Calculated properties

HfGe2SiO8 [Cmmm], +3.6% uniaxial strain along [010] by GGA-PBEsol → average volume per atom 10.1 Å³ per atom
2H-AlP by GW (G0W0@PBE) → calculated bandgap energy 2.76 eV; vs lab value: AlP (adamantine, F-43m): band gap 2.41 eV (300 K)
cubic Ge1 O4 Ti1 [F-43m] by GGA-PBEsol (remark: doubtful) → m_h* (harmonic average over directions) 2.266 mₑ
YCoGa [Pnma] by GGA-PBE → max. atomic spin moment m_s 0.000 μ_B
LaSc2LuO6 [R3] by r2SCAN+D3(BJ)-ATM → B_0 156 GPa
hexagonal B2 Mo1 [P63/mmc], +1.5% [1-100] uniaxial strain by r²SCAN → average volume per atom 9.2 Å³ per atom; vs lab value: unstrained B2 Mo1 (P6/mmm): volume 8.14 Å³/atom (diffraction)
trigonal Ga1 N2 Y1 [P3m1] by HSEsol → calculated E_g^dir 2.118 eV
orthorhombic Hf1 O6 Pb1 Sr1 Ti1 [Pmm2], lattice parameters set to BaSrHfTiO6 values by GGA-PBEsol → avg. NN distance r_NN 2.062 Å, ⟨d⟩ from the Pb site to its 12 NNs 2.898 Å
trigonal C2 K2 Pt1 [P-3m1] by GGA-PBEsol → electron effective mass 0.24 mₑ
cubic In1 Li3 [Fm-3m] by revPBE → average volume per atom 19.2 Å³ per atom
CsTlIBr [P4/mmm] by GGA-PBE (remark: without LO-TO splitting) → highest Γ-point phonon frequency 89 cm-1
tetragonal Ca1 Mg1 Si1 [P4/nmm], lattice parameters set to BaMgSi values by HSE → calculated bandgap energy 0.43 eV; vs lab value: unstrained Ca1 Mg1 Si1 (Pnma): band gap 0.26 eV (photoemission)
ScGa2AlN4 [P-42m], +1% biaxial strain in the (001) plane by GGA-PBE → m_h* (harmonic average over directions) 1.691 mₑ
trigonal B1 Ga1 N1 P1 [P3m1], at p = 10 GPa by MACE-MPA-0 (machine-learned potential) (remark: without LO-TO splitting) → highest Γ-point phonon frequency 624 cm-1
monoclinic C2 Ge2 Pb1 Si3 [Cm] by GGA-PBEsol → mean density of states in a window of roughly ±0.2 eV centred on E_F 0.298 states/eV per atom
monoclinic Al3 Ga2 In1 Sb6 [Cm] by GGA-PBEsol → ⟨d⟩ from the Sb site to its 4 NNs 2.689 Å